Simulation summary

NaCl-type strontium telluride
functional: an optimally tuned hybrid with spin-orbit coupling
theoretical energy band gap: 2.8 eV
lab value: smallest direct gap = 3.6 eV (optical spectroscopy)